Calculated properties

## GeSi5 (P3m1), -2.25% biaxial strain in the (0001) plane, other dimensions held
DFT (PBEsol) results
theoretical direct gap Eg,dir: 1.565 eV

## Ru5Ni (P-6m2), +2.4% uniaxial strain along [1-100]
hybrid DFT (HSE06) results
theoretical bandgap: 0.0 eV

## Cu2Ga2Ge (P-3m1)
DFT (r2SCAN) results
remark: doubtful: two programs disagree under PBEsol
lattice constant c: 5.218 Å

## Ir7Sn (Fm-3m)
DFT (LDA) results
formation enthalpy: 0.0 eV atom⁻¹

## Ti8Si5C (I-4)
DFT (r2SCAN) results
formation enthalpy: -0.6 eV atom⁻¹

## CdAs2PbO6 (R3)
DFT (r2SCAN) results
remark: without LO-TO splitting
highest phonon wavenumber at q = 0 (without LO–TO splitting): 767 cm^-1

## MoCo5RhGa (Pmmm)
DFT (LDA) results
density of states within about 0.4 eV of the Fermi energy: 1.344 states/eV per atom
maximum site-projected spin moment: 0.002 μ_B

## Zn2Sn2GeO8 (C2)
r2SCAN+D3(BJ)-ATM results
CBM effective mass: 0.26 m_0

## KLiMgS2 (I-4m2)
LAK results
CBM effective mass: 0.33 m_0

## HfZrCSe (P63mc)
OFR2 results
cell volume per atom: 16 Å3/atom

## Ga2TaNbO8 (Cm)
hybrid DFT (HSE06) results
remark: doubtful: it includes the strain energy of another functional's geometry
ΔH_mix relative to GaNbO4 (C2/m) and GaTaO4 (C2/m): 0.241 meV per atom

## Cu3Al2 (I4/mmm)
DFT (r2SCAN) results
cell volume per atom: 13 Å3/atom

## Na2ThAs2 (P-3m1)
DFT (r2SCAN) results
cell volume per atom: 26 Å3/atom

## ZnAu2Sn (Pm)
SevenNet-l3i5 (machine-learned potential) results
remark: doubtful: it relaxed to a cell whose proportions differ from the given one's by over 8%
Voigt–Reuss–Hill shear modulus: 8.96 GPa
Young's modulus (Voigt–Reuss–Hill average): 25.84 GPa
ν_VRH: 0.441
longitudinal acoustic velocity (polycrystalline average): 2.708 km/s
transverse elastic wave velocity in the polycrystal: 0.880 km/s
θD from the mean sound velocity: 108.6 K

## HgPb3S2Se2 (Pmm2)
PET-OMat-S (machine-learned potential) results
formation enthalpy: -0.4 eV atom⁻¹

## BeMgSn2As4 (I-4)
PET-OMat-S+D3(BJ) (machine-learned potential) results
Voigt–Reuss–Hill shear modulus: 28.22 GPa
Young's modulus (Voigt–Reuss–Hill average): 72.80 GPa
C11: 78.84 GPa
C12: 47.15 GPa
C13: 44.76 GPa
C33: 88.81 GPa

## RhAl3 (C2/c)
hybrid DFT (HSE06) results
lowest zone-centre optic mode frequency (negative when imaginary): 115.1 cm^-1

## BaCO3 (Ama2)
DFT (PBEsol) results
theoretical bandgap: 4.3 eV

## Cd3HgS4 (P-43m)
B3LYP results
theoretical direct gap Eg,dir: 1.877 eV

## NbZrN (P4/nmm)
vdW-DF3-opt2 results
cell volume per atom: 15 Å3/atom

## Hg8S3Se5 (R3m)
PET-OMat-S+D3(BJ) (machine-learned potential) results
lowest zone-centre optic mode frequency (negative when imaginary): 13.24 cm^-1

## LuCoPO (P4/nmm), +0.75% biaxial strain in the (001) plane
DFT (PBEsol) results
density of states within about 0.2 eV of the Fermi energy: 0.304 states/eV per atom
spin polarization near EF: 19.79 %
maximum site-projected spin moment: 0.448 μ_B
strain energy per atom: 1.191 meV per atom
mean in-plane normal stress in the tension-positive convention: 1.904 GPa

## Hf2TiSiC4 (P3m1)
hybrid DFT (HSE06) results
CBM effective mass: 0.52 m_0

## Cd2SnPbGe2P2As2 (P1), +1.6% biaxial strain in the (100) plane
rVV10 results
density of states within about 0.2 eV of the Fermi energy: 0.141 states/eV per atom

## CuPt-ordered Ga2PAs, -0.5% biaxial strain in the (0001) plane
DFT (LDA) results
theoretical bandgap: 0.9 eV
lab value: unstrained Ga2PAs (alloy, F-43m): band gap 2.0 eV (300 K)

## NiAu2CuSn2 (Immm), at 16 GPa
DFT (PBEsol) results
remark: without LO-TO splitting
highest phonon wavenumber at q = 0 (without LO–TO splitting): 237 cm^-1

## CaCO3 (Imm2)
DFT (PBEsol) results
remark: doubtful: two programs disagree under PBEsol
theoretical bandgap: 4.7 eV

## Ba3AlO5 (I4/mcm)
AM05 results
remark: doubtful: it includes the strain energy of another functional's geometry
formation enthalpy: -2.5 eV atom⁻¹

## Ga4CO4 (Cmc21)
DFT (r2SCAN) results
CBM effective mass: 0.28 m_0

## lonsdaleite Ge, -1% uniaxial strain along [1-100]
vdW-DF3-opt2 results
lowest zone-centre optic mode frequency (negative when imaginary): 29.88 cm^-1

## Zn3PI3 (Pm), -3.6% uniaxial strain along [100], other dimensions held
PET-OMat-S (machine-learned potential) results
strain energy per atom: 7.441 meV per atom
longitudinal stress in uniaxial tension (+) or compression (−): -2.201 GPa

## Cu2ZrBi2 (P-3m1)
SOGGA11 results
remark: doubtful: it relaxed to a cell whose proportions differ from the given one's by over 8%
K0: 68 GPa